According to PET-OMAD-S (machine-learned potential), Li2TaNbO6 (No. 146) has a volume per atom of 11.1 Å^3/atom. At the PBE level, GeSi5C5Sn (No. 156) (-1% biaxial strain in the (0001) plane) shows a volume per atom of 12.6 Å^3/atom. According to LDA, Co3Pt2Ni3 (No. 115) (-0.8% biaxial strain in the (001) plane) has a volume per atom of 11.3 Å^3/atom. At the SevenNet-l3i5 (machine-learned potential) level, Zr2HfTiO8 (P1) (-0.5% biaxial strain in the (100) plane) shows a volume per atom of 11.6 Å^3/atom. At the PET-OMat-S (machine-learned potential) level, Al5Ga3N8 (P-4) shows a volume per atom of 11.1 Å^3/atom. At the PBEsol level, ZnAl2O4 spinel (No. 227) (-2.4% biaxial strain in the (001) plane) shows a volume per atom of 9.3 Å^3/atom. Experimentally, unstrained ZnAl2O4 (Fd-3m) has a volume of 9.44 Å³/atom (diffraction). At the LDA level, CdZn2PSb (No. 99) shows a volume per atom of 21.2 Å^3/atom. At the LDA level, CdS (P63mc) (at 1 GPa) shows a volume per atom of 23.4 Å^3/atom. In experiments on CdS (F-43m) at ambient pressure, the volume is 24.81 Å³/atom (diffraction). According to PBEsol, Sr2TiSnO6 (No. 225) has a volume per atom of 12.6 Å^3/atom. According to PET-MAD-S 1.6 (machine-learned potential), W4MoC5 (No. 8) has a volume per atom of 10.5 Å^3/atom. According to PBE+U, FeOsO4 (No. 12) has a volume per atom of 10.9 Å^3/atom. According to PET-OMat-S (machine-learned potential), TaTiO4 (No. 65) has a volume per atom of 11.5 Å^3/atom.